DFT results

crystal	space group	system	method	V/N [Å3/atom]	experiment
orthorhombic ordered WS0.5Se1.5	Imm2	-	r2SCAN+D3(BJ)	19.9	-
K3Na2Br5	I4/mmm	-	MACE-MPA-0 (machine-learned potential)	34.1	-
W3Te4	P63/m	-	DFT-r2SCAN	24.5	-
tetragonal PbMgP2	I-42d	+0.8% [001] uniaxial strain	PET-OMat-S (machine-learned potential)	27.2	-
triclinic C10H6Se2	P-1	-	r2SCAN+D3(BJ)-ATM	11.8	volume = 12.25 Å³/atom (298 K, diffraction)
Sr12Ag2MgIn	Cmmm	-	MACE-MPA-0 (machine-learned potential)	44.0	-
trigonal HfBaAs2O8	P-3m1	-	DFT-PBEsol	16.1	-
trigonal Mo2Ta4C3	P3m1	-	HISS+SOC	13.1	-
Li2SOH2	Pmn21	-	MACE-MPA-0 (machine-learned potential)	11.9	-
orthorhombic trizirconium tetranitride	Pnma	-	MACE-MPA-0 (machine-learned potential)	12.7	Zr3N4 (I-43d): volume = 10.94 Å³/atom (diffraction)
tetragonal Ti2SrEuO6	I-42m	under 6 GPa pressure	DFT-PBEsol	11.3	-
half-Heusler BiNiY	-	-	optB88-vdW	22.7	-
Al6BSb7	R3m	-	PET-OMat-S (machine-learned potential)	28.6	-
rhombohedral SnCa2I6	R-3m	-	rev-vdW-DF2	40.3	-
hexagonal SrHOCl	P63mc	+0.75% isotropic strain within the (11-20) plane	DFT-HSE06	19.0	-
LaNiRuSn2	P4/nmm	-	DFT-PBEsol	20.5	-